arsenopyrite-type FeAsTe by DFT (r2SCAN) -> V/N 17.9 Å³/atom
Pb2(SeO4)F2 (C2/c) by DFT (r2SCAN) -> V/N 15.2 Å³/atom
MnGe2Se4 (R-3m) by r2SCAN+rVV10 -> V/N 21.8 Å³/atom
ScCrTeO6 (#163) by r2SCAN+U -> V/N 11.2 Å³/atom
CsMnI3 (P63/mmc) by r2SCAN+U+rVV10 -> V/N 39.7 Å³/atom; vs experiment: volume = 40.42 Å³/atom (diffraction)
Sr2P4O12·6H2O (#2) by DFT (r2SCAN) -> V/N 10.5 Å³/atom; vs experiment: volume = 10.60 Å³/atom (diffraction)
Zn4MnS5 (#156) by DFT (r2SCAN) -> V/N 19.9 Å³/atom
Nb2PdS5 (#12) by DFT (r2SCAN) -> V/N 19.2 Å³/atom
TiSnO3 (#11) by r2SCAN+rVV10 -> V/N 14.0 Å³/atom
La2CoInO6 (#14) by r2SCAN+U -> V/N 12.5 Å³/atom
BaCoTeO6 (#5) by r2SCAN+U -> V/N 14.4 Å³/atom
LaSbTe (#129) by r2SCAN+rVV10 -> V/N 31.1 Å³/atom
Li10B14O25Cl2 (F23) by DFT (r2SCAN) -> V/N 8.7 Å³/atom
SrZr4(AsO4)6 (#148) by DFT (r2SCAN) -> V/N 16.0 Å³/atom
CaAgPO4 (#63) by DFT (r2SCAN) -> V/N 12.8 Å³/atom
WO3 (Pbcm) by DFT (r2SCAN) -> V/N 14.0 Å³/atom; vs experiment: WO3 (P21/c): volume = 13.22 Å³/atom (diffraction)
Bi4MgS7 (Cm) by r2SCAN+rVV10 -> V/N 24.6 Å³/atom
Y5N (R-3m) by DFT (r2SCAN) -> V/N 27.2 Å³/atom
InAsS4 (#82) by r2SCAN+rVV10 -> V/N 25.3 Å³/atom
monoclinic La2Ti2O7 by DFT (r2SCAN) -> V/N 12.7 Å³/atom; vs experiment: volume = 12.65 Å³/atom (diffraction)
SrFe2O4 (P21/c) by r2SCAN+U -> V/N 14.4 Å³/atom; vs experiment: volume = 14.32 Å³/atom (diffraction)
NaC3H2O3N3·H2O (P-1) by r2SCAN+rVV10 -> V/N 9.4 Å³/atom; vs experiment: volume = 9.97 Å³/atom (296 K, diffraction)
TlHg5Cl11 (#12) by r2SCAN+rVV10 -> V/N 26.7 Å³/atom; vs experiment: volume = 27.67 Å³/atom (diffraction)
Cu2MgSn3S8 (#166) by DFT (r2SCAN) -> V/N 20.3 Å³/atom